HSE06 run on tetragonal barium strontium tungsten oxide BaSrW₂O₈ (No. 82), +2.25% biaxial strain parallel to (001), zero out-of-plane strain finished: calculated lowest direct bandgap = 5.924 eV
GW (G₀W₀@LDA) run on B3 AlSb finished: calculated lowest direct bandgap = 2.200 eV [measured: smallest direct gap 2.15 eV]
HSE06@PBE run on tetragonal Sn₂CO₂ (No. 119), under an applied pressure of 6 GPa finished: calculated lowest direct bandgap = 1.602 eV
GW (G₀W₀@PBE) run on BaTiO3 (Pm-3m), on the lattice of PbTiO3 finished: calculated lowest direct bandgap = 3.261 eV [measured: unstrained BaTiO3 (Pm-3m): band gap 3.41 eV (thermal gap from high-temperature equilibrium conductivity (above 600 C), conductivity minimum vs PO2)]
HSE06@PBE run on α-quartz SiO₂, (0001) plane strained biaxially by +2% finished: calculated lowest direct bandgap = 7.740 eV [measured: unstrained SiO2 (P42/mnm): optical gap 8.75 eV (single crystal, 290 K, optical absorption threshold)]
GW (G₀W₀@PBE) run on InAlN2 (P4/mmm) finished: calculated lowest direct bandgap = 3.150 eV [measured: Al0.5In0.5N (alloy, wurtzite, P63mc): optical gap 2.56 eV (film, sputtered on sapphire, degenerate n-type 10^20-10^21 cm-3, Burstein-Moss shifted)]
PBE0 run on monoclinic MnPS₃ (No. 12) finished: calculated lowest direct bandgap = 3.583 eV, highest spin magnetic moment among all atomic sites = 4.445 μB [measured: optical gap 2.94 eV (with localised transitions between d levels at lower energies, at 5 K), ordered moment 4.43 μB (monoclinic layered, antiferromagnetic, for Mn, neutron powder diffraction)]
PBE run on monoclinic InBAlN₃ (No. 8) finished: calculated lowest direct bandgap = 0.853 eV
HSE06 run on CdHgSe2 (P3m1), +1% biaxial strain in the (0001) plane finished: calculated lowest direct bandgap = 0.567 eV
HSE06 run on trigonal HfAsI (No. 156), (0001) plane strained biaxially by -2% finished: calculated lowest direct bandgap = 2.419 eV
GW (G₀W₀@PBE) run on trigonal Al₃As₂Sb (No. 156), (10-10) plane strained biaxially by +1% finished: calculated lowest direct bandgap = 1.394 eV
PBE0 run on zinc-blende GaSb finished: calculated lowest direct bandgap = 0.920 eV [measured: band gap 0.72 eV (zinc blende, 300 K, optical absorption)]
GW (G₀W₀@PBE) run on Mo2SeTe3 (P3m1) finished: calculated lowest direct bandgap = 1.031 eV
PBEsol run on monoclinic GaAlAsP (No. 6), uniaxial strain ∥ [010]: -4.5%, transverse dimensions constant finished: calculated lowest direct bandgap = 0.865 eV
LDA (VWN) run on hexagonal indium gallium sulfide InGaS₂ (No. 187), uniaxial [0001] strain of +3% finished: calculated lowest direct bandgap = 1.006 eV
PBE0@PBE run on MgCdS10 (C2/m) finished: calculated lowest direct bandgap = 2.429 eV
HSE06@PBE run on ZrOS (P213), +0.75% biaxial strain in the (001) plane finished: calculated lowest direct bandgap = 4.483 eV
r2SCAN run on Si2GeO6 (C222) finished: calculated lowest direct bandgap = 5.214 eV
LDA run on CdMgTe2 (P3m1) finished: calculated lowest direct bandgap = 1.176 eV
GLLB-SC run on trigonal indium gallium nitride InGaN₂ (No. 156), (0001) plane strained biaxially by +2.4% finished: calculated lowest direct bandgap = 0.925 eV [measured: In0.5Ga0.5N (alloy, wurtzite, P63mc): band gap 1.75 eV (film, 295 K, optical absorption)]
LDA run on monoclinic indium aluminum nitride In₃AlN₄ (No. 8), (001) plane strained biaxially by +1.5% finished: calculated lowest direct bandgap = 0.363 eV
PBE run on tetragonal hafnium titanium oxide Hf₂TiO₆ (No. 139) finished: calculated lowest direct bandgap = 1.543 eV
revPBE run on monoclinic Pb₈S₃Se₅ (No. 10) finished: calculated lowest direct bandgap = 0.238 eV
B3LYP run on rhombohedral indium gallium aluminum nitride In₂GaAlN₄ (No. 160) finished: calculated lowest direct bandgap = 1.803 eV
HSEsol run on BTiN2Cl (I-4m2) finished: calculated lowest direct bandgap = 2.470 eV
LDA run on InGa4N5 (R3m) finished: calculated lowest direct bandgap = 0.775 eV [measured: InGa4N5 (alloy, P63mc): band gap 2.58 eV (film, 51 nm, band-edge photoluminescence peak)]
PBEsol run on trigonal lead cadmium sulfide PbCdS₂ (No. 156) finished: calculated lowest direct bandgap = 1.791 eV
r2SCAN run on monoclinic Ge₃Si (No. 12) finished: calculated lowest direct bandgap = 0.272 eV
PBEsol run on cubic rubidium fluoride RbF (No. 225), constrained to the CsF lattice finished: calculated lowest direct bandgap = 4.923 eV [measured: unstrained RbF (Fm-3m): band gap 10.3 eV]
LDA run on orthorhombic lead oxide PbO (No. 31), (010) plane strained biaxially by -1.6% finished: calculated lowest direct bandgap = 1.655 eV [measured: unstrained PbO (P4/nmm): smallest direct gap 2.84 eV (300 K, optical absorption)]
PBE run on PdPtSe2S2, sheet, +0.75% uniaxial strain along a shortest lattice vector finished: calculated lowest direct bandgap = 1.360 eV
HSE06@PBE run on vacancy-ordered double perovskite Rb₂SnBr₆, under an applied pressure of 3 GPa finished: calculated lowest direct bandgap = 1.819 eV